First-principles data

the zirconium scandium nitride ZrSc₃N₄ in Pm3̄m, no. 221 was studied in r2SCAN meta-GGA (remark: without LO-TO splitting), where its maximum zone-center phonon frequency (no LO-TO splitting) equals 542 cm-1.
Ba₂GaSbO₆ in P4/mmm, no. 123 was studied in PET-OMAD-S (machine-learned potential) (remark: without LO-TO splitting), where its maximum zone-center phonon frequency (no LO-TO splitting) equals 642 cm-1.
Within PET-OMat-S (machine-learned potential), intermetallic MnPtPdNi in Pmmm, no. 47 (remark: without LO-TO splitting) is found to have a maximum zone-center phonon frequency (no LO-TO splitting) of 233 cm-1.
GeSi₃ in R3m, no. 160 (biaxially strained by +4.5% in the (0001) plane, cell otherwise fixed) was studied in PET-MAD-S 1.6 (machine-learned potential) (remark: without LO-TO splitting), where its maximum zone-center phonon frequency (no LO-TO splitting) equals 463 cm-1. As measured, Si0.75Ge0.25 (diamond-type random alloy, Fd-3m) has a highest zone-centre phonon of 502 cm⁻¹ (film, 300 K, Raman scattering).
Within MACE-MPA-0 (machine-learned potential), LiNbO3-type MgTiO₃ in R3c, no. 161 (remark: without LO-TO splitting) is found to have a maximum zone-center phonon frequency (no LO-TO splitting) of 787 cm-1. In the lab, MgTiO3 (R-3) shows a highest zone-centre phonon of 714 cm⁻¹ (powder, 293 K, Raman spectroscopy).
Within SevenNet-0 (machine-learned potential), the lead palladium germanide Pb₂Pd₃Ge in R3̄m, no. 166 (remark: without LO-TO splitting) is found to have a maximum zone-center phonon frequency (no LO-TO splitting) of 174 cm-1.
Within PET-OMat-S (machine-learned potential), the zirconium hafnium nitride ZrHfN₂ in P4/mmm, no. 123 (remark: without LO-TO splitting) is found to have a maximum zone-center phonon frequency (no LO-TO splitting) of 486 cm-1.
the molybdenum phosphide MoP in P6̄m2, no. 187 ((0001) in-plane biaxial strain of -1.5%) was studied in DFT-LDA (remark: without LO-TO splitting), where its maximum zone-center phonon frequency (no LO-TO splitting) equals 434 cm-1. Measurements on unstrained MoP (P-6m2) find a highest zone-centre phonon of 409 cm⁻¹ (single crystal, Raman at room temperature).
the strontium titanium bismuth oxide Sr₂TiBiO₆ in P4/mmm, no. 123 was studied in DFT-LDA (remark: without LO-TO splitting), where its maximum zone-center phonon frequency (no LO-TO splitting) equals 777 cm-1.
the zirconium tantalum nitride ZrTaN₂ in P3̄m1, no. 164 was studied in PET-OMat-S (machine-learned potential) (remark: without LO-TO splitting), where its maximum zone-center phonon frequency (no LO-TO splitting) equals 496 cm-1.
Al₄PAs₃ in R3m, no. 160 ((0001) in-plane biaxial strain of -1.5%) was studied in DFT (PBEsol) (remark: without LO-TO splitting), where its maximum zone-center phonon frequency (no LO-TO splitting) equals 438 cm-1.
Within DFT-LDA, hexagonal close-packed Ag ((0001) in-plane biaxial strain of -3%) (remark: without LO-TO splitting) is found to have a maximum zone-center phonon frequency (no LO-TO splitting) of 182 cm-1.
Within AM05, the scandium indium nitride ScInN₂ in R3̄m, no. 166 ((0001) in-plane biaxial strain of +0.75%) (remark: without LO-TO splitting) is found to have a maximum zone-center phonon frequency (no LO-TO splitting) of 564 cm-1.
Within DFT (PBE), intermetallic KMgBi in P4/nmm, no. 129 (remark: without LO-TO splitting) is found to have a maximum zone-center phonon frequency (no LO-TO splitting) of 242 cm-1.
Within PET-OMat-S (machine-learned potential), Co6AgNi in P-6m2 (remark: without LO-TO splitting) is found to have a maximum zone-center phonon frequency (no LO-TO splitting) of 279 cm-1.
In₄NPAs₂ in Pm, no. 6 was studied in GFN1-xTB (tight binding) (remark: without LO-TO splitting), where its maximum zone-center phonon frequency (no LO-TO splitting) equals 397 cm-1.
ZrSi₃C₄ in P3m1, no. 156 was studied in MACE-MPA-0 (machine-learned potential) (remark: without LO-TO splitting), where its maximum zone-center phonon frequency (no LO-TO splitting) equals 791 cm-1.
the tantalum niobium phosphide TaNbP₂ in P6̄m2, no. 187 (external pressure of 16 GPa) was studied in r2SCAN meta-GGA (remark: without LO-TO splitting), where its maximum zone-center phonon frequency (no LO-TO splitting) equals 440 cm-1.
Within PET-OMAD-S (machine-learned potential), HfZr4CN4 in Imm2 (remark: without LO-TO splitting) is found to have a maximum zone-center phonon frequency (no LO-TO splitting) of 593 cm-1.
CoAgCu2 in P2 was studied in EAM (force field) (remark: without LO-TO splitting), where its maximum zone-center phonon frequency (no LO-TO splitting) equals 257 cm-1.
trigonal Te in P3121 (+2% biaxial strain in the (0001) plane) was studied in r2SCAN meta-GGA (remark: without LO-TO splitting), where its maximum zone-center phonon frequency (no LO-TO splitting) equals 147 cm-1. As measured, unstrained Te (P3221) has a highest zone-centre phonon of 142 cm⁻¹ (Raman).
fluorite-type CoSi₂ in Fm3̄m, no. 225 (biaxially strained by +1.5% in the (001) plane, cell otherwise fixed) was studied in GFN1-xTB (tight binding) (remark: without LO-TO splitting), where its maximum zone-center phonon frequency (no LO-TO splitting) equals 311 cm-1.
Within SevenNet-l3i5 (machine-learned potential), the calcium bismuth tantalum oxide Ca₂BiTaO₆ in P2₁/c, no. 14 (remark: without LO-TO splitting) is found to have a maximum zone-center phonon frequency (no LO-TO splitting) of 746 cm-1.
An ultrathin sheet of molybdenum sulfide MoS₂ was studied in REBO (force field) (remark: without LO-TO splitting), where its maximum zone-center phonon frequency (no LO-TO splitting) equals 503 cm-1.